PBEsol run on Na3LiAgCl3Br2 (100) in Imm2, No. 44, 4.0 Å thick finished: E_surf = 0.20 J/m2
PBEsol run on CuAu-ordered AlGaAs2 in P-4m2 finished: crystal density = 4.487 g/cm3, mean nearest-neighbour distance = 2.456 Å, mean nearest-neighbour (NN) distance of gallium for a coordination number of 4 = 2.456 Å, mean nearest-neighbour (NN) distance of aluminum for a coordination number of 4 = 2.456 Å
PET-OMat-S (machine-learned potential) run on zinc-blende GeC in F-43m, Ga substituting for Ge, 1 in 16 finished: substitution energy E_sub = 0.65 eV
r2SCAN run on MoSeTe in P-6m2, No. 187, point defect N(Se), 1 of 8 replaced (remark: doubtful: the moment doesn't fit the electron count, so bands are partly filled on this k-mesh) finished: net magnetic moment of the simulation cell (spin only) = 0.778 μB, maximum site-projected spin moment = 0.123 μB
PBE run on InSc2BN4 (010) in Cm, No. 8, 8.6 Å thick (remark: doubtful: it includes the strain energy of another functional's geometry) finished: E_surf = 0.60 J/m2
r2SCAN run on CsLiS in P63/mmc finished: computed Eg^dir = 2.739 eV
PBE run on diamond (C), (111) surface, film thickness: 4.1 Å, termination: H finished: E_surf with the bulk solid and H2 molecules as reference states = -0.962 J/m2
GFN1-xTB (tight binding) run on MoW3S4Se4, isolated sheet (remark: doubtful: the cell and its end members may not have kept one structure) finished: mixing energy relative to isostructural WSSe and MoSSe sheets = -1.194 meV atom⁻¹
LDA run on Ti2NbAl3 in P-3m1 (remark: doubtful: it includes the strain energy of another functional's geometry) finished: E_form = -0.28 eV atom⁻¹
HSE06@PBE run on InGaN2 (11-20) in R3m, No. 160, 10.2 Å thick finished: computed Eg = 1.40 eV [measured: In0.5Ga0.5N (alloy, wurtzite, P63mc): band gap = 1.75 eV (film, 295 K, optical absorption)]
MACE-MPA-0 (machine-learned potential) run on La5Sn3Cl in P6_3/mcm, No. 193 finished: volume = 31.2 Å³/atom [measured: volume = 30.57 Å³/atom (diffraction)]
PBEsol run on HfZrTi2N4 (100) in I4/mmm, No. 139, 8.8 Å thick finished: E_surf = 1.54 J/m2